DFT results

| Formula | Space group | Case | Theory | Remark | Result | expt. |
|---|---|---|---|---|---|---|
| Hf₆PtSe₂ (hafnium platinum selenide) | P6̄2m, #189 | - | SCAN+rVV10 | - | density of states within about 0.2 eV of the Fermi energy 0.442 states/eV per atom | - |
| intermetallic MoNiCu(112̄0) surface | P6̄m2, #187 | slab thickness = 6.1 Å | HISS | - | work function 4.87 eV | - |
| WMoS3Te | R3m | neutral S vacancy (site 3 of 3), 24-atom cell | rVV10 | - | theoretical E_gap (HOMO-LUMO) 0.000 eV | - |
| ordered Ta₀.₅Nb₁.₅C(100) surface | Pmn2₁, #31 | slab thickness = 4.6 Å | r²SCAN+rVV10 | - | specific surface energy 3.49 J/m² | - |
| MgZrRh | P4/nmm | Ag substituting for Mg, 1 in 18 | hybrid DFT (HSE06) | - | ΔE_sub 0.52 eV | - |
| Hf2RhAl3 | R-3m | Ni substituting for Rh, 1 in 4 | DFT (r2SCAN) | - | density of states within about 0.4 eV of the Fermi energy 0.686 states/eV per atom | - |
| intermetallic Pt₂AuGa₂(100) surface | P4/mbm, #127 | slab thickness = 3.7 Å | DFT (r2SCAN) | - | average nearest-neighbor distance 2.589 Å; film thickness measured between the outermost atomic centers 2.140 Å; minimum interatomic distance 2.563 Å | - |
| Nb₄N₅ (niobium nitride) | I4/m, #87 | - | PET-MAD-S 1.6 (machine-learned potential) | - | cell volume per atom 11.2 Å3/atom | volume = 11.28 Å³/atom (diffraction) |
| intermetallic Au₂Cu₃InSn₆ | P3̄m1, #164 | neutral vacancy on the Cu sublattice (next to 2 Au and 6 Sn), pure-element reservoirs, 36-atom supercell | DFT (r2SCAN) | - | defect formation energy 0.15 eV | - |
| MgHgS2 | Cm | (010) surface, 7.6 Å film | DFT (PBEsol) | - | ionization energy 5.94 eV | - |
| CdHg₃Zn₂S₆ (cadmium mercury zinc sulfide) | P3m1, #156 | neutral vacancy on the S sublattice (site 6 of 6), cell size N_atoms = 36 | hybrid DFT (HSE06) | - | theoretical widest band gap in the vicinity of the Fermi level 0.726 eV; theoretical E_gap (HOMO-LUMO) 0.726 eV | - |
| RhPd7 | Fm-3m | neutral B interstitial, 32-atom cell, Rh-rich | hybrid DFT (HSE06) | doubtful: it includes the strain energy of another functional's geometry | defect formation energy -1.69 eV | - |
| ordered Ba₀.₇₅Sr₀.₂₅Mg₂ | P3m1, #156 | - | r²SCAN+SOC | - | density of states within about 0.4 eV of the Fermi energy 0.752 states/eV per atom | - |
| Ba2Ir3O8 | C2/m | (110) surface, 16.7 Å film | hybrid DFT (HSE06) | - | density of states within about 0.2 eV of the Fermi energy 0.145 states/eV per atom | - |
| MgBeGe₂P₄ | C2, #5 | - | DFT (PBEsol) | - | median energy of optical excitations 4.142 eV; energy of mixing ΔE_mix (reference states: MgGeP₂ and BeGeP₂, both in space group I4̄2d) 45.81 meV atom⁻¹ | - |
| intermetallic TiTa₂W₃ | P4/mmm, #123 | Ta-site Hf, 1 out of 8 | DFT (PBEsol) | - | density of states within about 0.4 eV of the Fermi energy 1.086 states/eV per atom | - |
| ordered Pd₃Se₀.₅S₀.₅ | Amm2, #38 | - | SOGGA | - | density of states within about 0.4 eV of the Fermi energy 0.582 states/eV per atom | - |
| tungsten monoboride | - | (100) film, about 10 Å thick, with vanadium in place of the outermost tungsten | DFT (PBEsol) | - | magnetic moment per atom 0.08 μ_B/atom | - |
| GdCuO2 | - | (11-20) film, about 7 Å thick (on the ordered crystal's own axes), with Ga for the outermost Gd | hybrid DFT (HSE06) | - | E_vac − E_CBM 3.08 eV | - |
| Ca2AlNbO6 | P21/c | - | MACE-MPA-0 (machine-learned potential) | - | isotropic shear modulus μ (Hill approximation) 96.16 GPa; E_Hill 242.4 GPa; Poisson's ratio (Voigt–Reuss–Hill average) 0.261; vL (polycrystal) 8.321 km/s; speed of sound (shear waves, polycrystal) 4.734 km/s; elastic Debye temperature θD 695.0 K | - |
| TiGeO₄ | P2/c, #13 | Ti-site Er, 1 out of 4 | SCAN+rVV10 | - | total spin moment per cell 4 Bohr magnetons; largest single-site spin moment (m_max) 3.210 Bohr magnetons | - |
| WMo₃Se₅Te₃ | Pm, #6 | neutral vacancy on the Se sublattice (site 3 of 5), cell size N_atoms = 24 | HSE03 | - | theoretical widest band gap in the vicinity of the Fermi level 0.416 eV; theoretical E_gap (HOMO-LUMO) 0.416 eV | - |
| barium nickel fluoride(010) surface | Cmc2₁, #36 | slab thickness = 14.4 Å | DFT (PBEsol) | - | specific surface energy 0.30 J/m² | - |
| ordered Sc₀.₈Al₀.₂N | I4/m, #87 | Sc-site Ti, 1 out of 12 | DFT-LDA | doubtful: it includes the strain energy of another functional's geometry | ΔE_sub 0.07 eV | - |
| LiScTl₂F₆ (lithium scandium thallium fluoride) | Fm3̄m, #225 | F-site Cl, 1 out of 18 | DFT (PBEsol) | - | theoretical widest band gap in the vicinity of the Fermi level 3.771 eV; theoretical E_gap (HOMO-LUMO) 3.771 eV | - |
| intermetallic PdNiCu₂(112̄0) surface | R3̄m, #166 | slab thickness = 5.2 Å | v2-sregTM | - | magnetic moment per atom 0.14 μ_B/atom | - |
| La₂ScGe₂ (lanthanum scandium germanide) | - | (100) film, thickness t ≈ 8 Å (ordered-cell indices), Y substitution at the outermost La sites | hybrid DFT (HSE06) | - | density of states within about 0.2 eV of the Fermi energy 0.913 states/eV per atom | - |
| Nb₂FeB₂ (niobium iron boride) | P4/mbm, #127 | neutral antisite Fe on the Nb sublattice, cell size N_atoms = 30 | SCAN+rVV10 | - | density of states within about 0.4 eV of the Fermi energy 0.390 states/eV per atom; spin polarisation near the Fermi level 13.79 %; total spin moment per cell 14.38 Bohr magnetons; largest single-site spin moment (m_max) 2.799 Bohr magnetons | - |
| L12 PtNi₃ | - | Ni-site Pd, 1 out of 24 | DFT (r2SCAN) | - | density of states within about 0.4 eV of the Fermi energy 1.132 states/eV per atom; spin polarisation near the Fermi level -71.35 %; total spin moment per cell 22.9 Bohr magnetons; largest single-site spin moment (m_max) 0.921 Bohr magnetons | - |
| intermetallic MnPdAl₂ | P4/mmm, #123 | - | PET-OMat-S (machine-learned potential) | without LO-TO splitting | maximum zone-center phonon frequency (no LO-TO splitting) 308 cm⁻¹ | - |
| Hf₆CN₂(112̄0) surface | P3̄1m, #162 | slab thickness = 8.3 Å | DFT (PBEsol) | - | work function 3.40 eV | - |
| Mo₄C₃Si | Pmm2, #25 | Si-site Ga, 1 out of 4 | HISS | - | density of states within about 0.4 eV of the Fermi energy 0.247 states/eV per atom | - |